Computed values

DFT (r2SCAN) gives triclinic Al$_{5}$V$_{5}$O$_{20}$·H$_{2}$O (space group P1) a volume of 18.6 Å³/atom.
DFT (r2SCAN) predicts that rhombohedral SiC (space group R-3m) has a volume of 10.5 Å³/atom. Measurements on SiC (51-layer polytype, R3m) find a volume of 10.34 Å³/atom (diffraction).
DFT (r2SCAN) predicts that monoclinic CaRe$_{9}$Ru$_{50}$ (space group Pm) has a volume of 13.8 Å³/atom.
DFT (r2SCAN) gives X2-Y2SiO5 (space group C2/c) a volume of 13.4 Å³/atom. Experiment gives it a volume of 13.32 Å³/atom (diffraction).
r²SCAN+rVV10 predicts that Ti5Al3N3 (space group P3m1) has a volume of 12.7 Å³/atom.
r²SCANh gives Heusler Ru2TaGa (space group Fm-3m) a volume of 14.4 Å³/atom.
r²SCAN+rVV10 predicts that tetragonal Li$_{2}$AgAsS$_{4}$ (space group I-4) has a volume of 20.9 Å³/atom.
HSE06+D3 gives monoclinic InNHCl (space group Pm) a volume of 15.5 Å³/atom.
r²SCAN+rVV10 predicts that trigonal Zr$_{3}$C$_{2}$ (space group P-3m1) has a volume of 15.6 Å³/atom.
r²SCAN+rVV10 gives rhombohedral Os$_{3}$IrGaSi$_{3}$ (space group R3) a volume of 13.6 Å³/atom.
DFT (r2SCAN) gives orthorhombic Cu(N$_{2}$)(AsF$_{6}$) (space group P2$_{1}$2$_{1}$2$_{1}$) a volume of 14.9 Å³/atom.
DFT (r2SCAN) predicts that triclinic Y$_{23}$Al$_{8}$RhO$_{48}$ (space group P1) has a volume of 13.0 Å³/atom.
r²SCAN+rVV10 gives trigonal ZnSnP$_{2}$ (space group P31m) a volume of 22.4 Å³/atom.
DFT (r2SCAN) gives monoclinic Yb$_{2}$TaN$_{3}$ (space group C2/c) a volume of 14.9 Å³/atom.
r²SCAN+rVV10 predicts that hexagonal In$_{3}$W$_{4}$N$_{6}$ (space group P-6m2) has a volume of 12.7 Å³/atom.
DFT (r2SCAN) gives monoclinic ordered Hf$_{0.5}$Ti$_{0.5}$O$_{2}$ (space group P2$_{1}$/c) a volume of 11.3 Å³/atom.
hybrid DFT (HSE06) predicts that orthorhombic ordered In$_{0.5}$Al$_{0.5}$Cl$_{2}$ (space group Pnna) has a volume of 32.6 Å³/atom. Experimentally, In0.5Al0.5Cl2 (Pnma) has a volume of 29.78 Å³/atom (298 K, diffraction).
r²SCAN+rVV10 gives Sr4AcAsSe4 (space group P21/m) a volume of 31.1 Å³/atom.
r²SCAN+rVV10 predicts that CsPt3In5Ga (space group Pmmn) has a volume of 24.9 Å³/atom.
r²SCAN+rVV10 predicts that K2Nd18Te21 (space group C2/m) has a volume of 33.8 Å³/atom.
r²SCAN+rVV10 predicts that triclinic Lu$_{6}$PtI$_{10}$ (space group P-1) has a volume of 35.6 Å³/atom.
DFT (r2SCAN) predicts that hexagonal Co2Ge (space group P63/mmc) has a volume of 11.5 Å³/atom.
DFT (r2SCAN) gives hexagonal YMgAl (space group P-62m) a volume of 23.7 Å³/atom.
HSEsol gives tetragonal ordered Mg$_{0.25}$Cd$_{0.75}$Te (space group I-42m) a volume of 33.8 Å³/atom.
r²SCAN+rVV10 predicts that rock-salt PbSe (space group Fm-3m) has a volume of 28.9 Å³/atom. In the lab, it shows a volume of 28.71 Å³/atom (diffraction).
r²SCAN+rVV10 gives orthorhombic SiSe (space group Cmcm) a volume of 24.6 Å³/atom.
r²SCAN+rVV10 predicts that RbAg2NbS4 (space group I222) has a volume of 25.0 Å³/atom.
r²SCAN+rVV10 gives tetragonal ordered Cd$_{0.8}$Zn$_{0.2}$Te (space group I-4) a volume of 33.2 Å³/atom.
DFT (r2SCAN) gives Ga2S3 (space group I-4) a volume of 23.0 Å³/atom. In experiments on Ga2S3 (Cc), the volume is 21.34 Å³/atom (294 K, diffraction).
DFT (r2SCAN) gives Hf2GeSeS4 (space group R3m) a volume of 24.6 Å³/atom.
r²SCAN+rVV10 gives ScInTe2 (space group I4/mcm) a volume of 32.6 Å³/atom.
DFT (r2SCAN) gives monoclinic ZrWTeO$_{8}$ (space group C2) a volume of 13.2 Å³/atom.